Simulation summary

GGA-PBE run on MnP-type WP (space group Pnma) finished: mean atomic volume = 14.7 Å³ per atom; vs experimental value: volume 14.39 Å³/atom (diffraction)
PET-OMAD-S (machine-learned potential) run on Cd2YCP (space group P4mm) (remark: without LO-TO splitting) finished: highest optical phonon frequency at Γ = 595 cm^-1
WC run on C14 ScFe2 (space group P63/mmc), spins ferromagnetic (remark: doubtful: it includes the strain energy of another functional's geometry) finished: enthalpy of formation = -0.30 eV/atom
GGA-PBE run on HgZnSe2 (space group R-3m) finished: density of states within about 0.2 eV of the Fermi energy = 0.389 states/eV per atom
PBE+U run on Co3PO7 (space group R3m) finished: maximum local spin moment = 2.990 μ_B
GGA-PBEsol run on MgZnO2 (space group R3m) finished: mass per unit volume = 4.259 g cm⁻³, mean NN distance = 1.970 angstrom, unit-cell edge length a = 3.235 angstrom, lattice constant c = 15.71 angstrom, average O-site bond length (4 nearest neighbors) = 1.975 angstrom
SevenNet-l3i5 (machine-learned potential) run on PbLa2TiO6 (space group R-3) finished: Hill shear modulus = 36.30 GPa, Young's modulus (Voigt–Reuss–Hill average) = 95.60 GPa, elastic stiffness c11 = 182.9 GPa, elastic stiffness c12 = 95.68 GPa, elastic stiffness c13 = 36.61 GPa, elastic stiffness c33 = 119.0 GPa
GGA-PBEsol run on ZrMoCS (space group P3m1), ordered P3m1 structure with 50% unlike-atom pairs finished: density of states within about 0.4 eV of the Fermi energy = 0.517 states/eV per atom, ΔE relative to the P-6m2 ordered structure (100% unlike pairs) = 20.29 meV atom⁻¹
PET-MAD-S 1.6 (machine-learned potential) run on NbN (niobium(III) nitride) (space group P63mc), 3 GPa finished: mean atomic volume = 12.9 Å³ per atom; vs experimental value: NbN (Fm-3m) at ambient pressure: volume 10.47 Å³/atom (diffraction)
GGA-PBEsol run on CsCl-type TiCu finished: density of states within about 0.2 eV of the Fermi energy = 0.868 states/eV per atom, mean Fermi speed = 2.827 10⁵ m/s, near-E_F spin polarization = -2.54 %, maximum local spin moment = 0.575 μ_B
PBE+D3(BJ) run on GaVS2Se2 (space group P-4m2), (001) in-plane biaxial strain of -3% finished: unit-cell edge length a = 3.421 angstrom, lattice constant c = 11.61 angstrom, mass per unit volume = 4.186 g cm⁻³, mean NN distance = 2.297 angstrom, shortest Ga nearest-neighbour distance = 2.390 angstrom, distance from gallium to the furthest atom in its first coordination sphere = 2.390 angstrom
GGA-PBE run on Sc2SnO5 (space group Pnma) finished: harmonic average of the effective mass of holes over crystal directions = 3.947 m_e